{"formula": "InCrV2O8", "sg": "C2/m, no. 12", "case": "-3% biaxial strain in (001), no Poisson relaxation", "xc": "DFT (PBEsol)", "largest spin moment on one atom [μB]": 2.607, "energy relative to the unstrained cell [meV/atom]": 18.61, "mean in-plane stress, positive in tension [GPa]": -7.792}
{"formula": "CdCl2-type CoCl2", "xc": "rev-vdW-DF2", "remark": "doubtful: the gap is so narrow that the bands may be crossed or inverted", "computed band gap [eV]": 0.1, "observed": "optical gap = 3.35 eV (single crystal, charge-transfer absorption edge)"}
{"formula": "Sr2BiNbO6", "sg": "P4/mmm", "case": "at 10 GPa", "xc": "DFT (PBE)", "change in volume [%]": -7.112}
{"formula": "LiTaO3", "sg": "R-3c", "case": "at 8 GPa", "xc": "AM05", "mean electron effective mass [electron masses]": 0.63}